Simulation summary

crystal; symmetry; case; theory; remark; result; measured
As; Fm-3m; no spin; DFT (r2SCAN); -; mean atomic volume 19.1 Å³ per atom; As (R-3m): volume 21.30 Å³/atom (4 K, diffraction)
Ti₂SiC MAX phase; -; Beᵢ; DFT (r2SCAN); -; "excess volume of the cell with one added Be atom over the pristine cell 4.9 Å3; change in total magnetization of the cell upon insertion of one Be atom 0.00 μB"; -
monoclinic rubidium tungsten oxide (Rb₂WO₄); C2/m, No. 12; -; DFT (r2SCAN); -; "hydrogenic donor binding energy 330.18 meV; effective donor Bohr radius aD 4.2 Å; effective static dielectric constant seen by a point charge 6.1"; -
hexagonal hafnium telluride (Hf₂Te); P6₃/mmc, No. 194; (0001)-oriented surface; DFT (r2SCAN); -; surface formation energy 1.06 J/m²; -
rhombohedral tin oxide (Sn₂O₃); R3̄, No. 148; -; DFT (r2SCAN); -; magnetic moment 0.00 μB/atom; -
GaCrTe3; R-3; -; r²SCAN+rVV10; the magnetic order is undecided; "maximum on-site magnetic moment 3.16 μB; Js 0.24 T; magnitude of the spin polarisation P at the Fermi energy 91 %; ferromagnetic stabilization energy relative to the lowest competing magnetic order 2 meV per magnetic atom"; -
Ca2Bi2Se5; Pnma; -; r²SCAN+rVV10; -; magnetic moment 0.00 μB/atom; -
L10 VPt; -; -; DFT (r2SCAN); -; incompressibility 223 GPa; -
monoclinic zirconium nitride (Zr₅N₆); C2/m, No. 12; Iᵢ; DFT (r2SCAN); with the framework broken; E_bind (single I interstitial) -5.40 eV; -
CeZrIn6; P4/mmm; -; DFT (PBEsol); -; "density 8.26 g/cm^3; energy relative to competing phases 0 meV atom⁻¹; density of states at the Fermi energy 0.87 per eV per atom"; -
LiCd2InTe4; I-42m; -; HSE06+D3; -; magnetic moment 0.00 μB/atom; -
YCo5; P6/mmm; -; a learned potential, on slabs that it relaxed and DFT didn't; -; "average surface energy of the equilibrium crystal shape from slabs relaxed with a machine-learned potential rather than DFT 2.27 J/m²; fractional contribution of the dominant facet family to the Wulff surface area, using MLFF-relaxed rather than DFT-relaxed slabs 24 %; equilibrium crystal shape (ECS) flatness (slabs relaxed by ML potential, not DFT) 1; elongation of the Wulff construction from slabs optimized with a machine learning interatomic potential but not with DFT 1.103; equilibrium morphology sphericity (slabs optimised by ML potential, not by DFT) 0.98"; -
rhombohedral bismuth mercury oxide (BiHgO₃); R3̄c, No. 167; (112̄6)-oriented surface; DFT (r2SCAN); -; E_vac − EF 5.06 eV; -
Zr5AuSb3; P63/mcm; -; DFT (r2SCAN); -; "density 8.72 g/cm^3; energy relative to competing phases -34 meV atom⁻¹; cohesive energy 5.22 eV atom⁻¹; density of states at the Fermi energy 0.40 per eV per atom"; -
HgGeS; Pmmn; -; r²SCAN+rVV10; -; ΔEf -0.12 eV atom⁻¹; -
güggenite (Cu₂MgO₃); -; -; r²SCAN+rVV10; -; magnetic moment 0.00 μB/atom; -
CdInAlS4; I-4; -; r²SCAN+rVV10; -; "density 3.75 g/cm^3; energy relative to competing phases 25 meV atom⁻¹; cohesive energy 3.82 eV atom⁻¹"; -
tetragonal silver mercury oxide (Ag₂HgO₂); P4₃2₁2, No. 96; -; DFT (r2SCAN); -; theoretical band-gap energy 0.69 eV; -
tetragonal magnesium chromium rhodium boride (Mg₂CrRh₅B₂); P4/mbm, No. 127; -; DFT (r2SCAN); -; magnetic moment 0.00 μB/atom; -
rhombohedral sodium indium sulfide (NaInS₂); R3̄m, No. 166; carriers: holes; HSE06 with spin-orbit coupling where it matters, averaged at 300 K; -; avg. mh* at the HSE06 level 0.91 m_e; -
Co2ZnGe; Fm-3m; (110) surface; BEEF-vdW, on RPBE's structures; -; "energy of adsorption Ead of hydrogen at the BEEF-vdW level -0.46 eV; BEEF-vdW-computed energy of adsorption for CO -1.66 eV; ΔE_H* − ΔE_CO* (BEEF-vdW) 1.20 eV"; -
orthorhombic manganese vanadium oxide (MnV₂O₅); Cmcm, No. 63; -; r²SCAN+U; -; formation energy of a surface O vacancy 3.96 eV; -
hexagonal titanium arsenide (TiAs); P6₃/mmc, No. 194; (202̄1)-oriented surface; r²SCAN+rVV10; -; surface formation energy 1.49 J/m²; -
CsDyCdSe3; Cmcm; (011) surface; r²SCAN+rVV10; -; surface formation energy 0.49 J/m²; -
orthorhombic AlSiCN; Pmc2₁, No. 26; -; GW (G0W0 from r²SCAN); -; theoretical band-gap energy 3.37 eV; -
rhombohedral thallium sulfide (Tl₂S); R3, No. 146; -; DD-RSH-CAM with spin-orbit coupling; -; theoretical band-gap energy 1.17 eV; band gap 1.12 eV (anti-CdI2-type superstructure, optical absorption)
tetragonal Cu-Sn compound Cu₅Sn₇; I4mm, No. 107; (110)-oriented surface; DFT (r2SCAN); -; surface formation energy 0.43 J/m²; -
triclinic Ti-Ta-Nb compound Ti₂Ta₄Nb₅; P1̄, No. 2; -; DFT (r2SCAN); -; "shear modulus G 41 GPa; modulus of elasticity in tension 115 GPa"; -
orthorhombic zinc beryllium oxide (ZnBeO₂); Pna2₁, No. 33; -; DFT (r2SCAN); -; incompressibility 183 GPa; -
tetragonal ordered AlSb₀.₅P₀.₅; I4̄2d, No. 122; -; DFT (r2SCAN); -; magnetic moment 0.00 μB/atom; -
monoclinic NaTl₇Ti₈W₈O₄₀F₈; Cm, No. 8; -; r²SCANh; -; mean atomic volume 15.0 Å³ per atom; -
orthorhombic titanium niobium boride (TiNbB₃); Cmcm, No. 63; -; DFT (r2SCAN); -; "shear modulus G 235 GPa; modulus of elasticity in tension 545 GPa"; -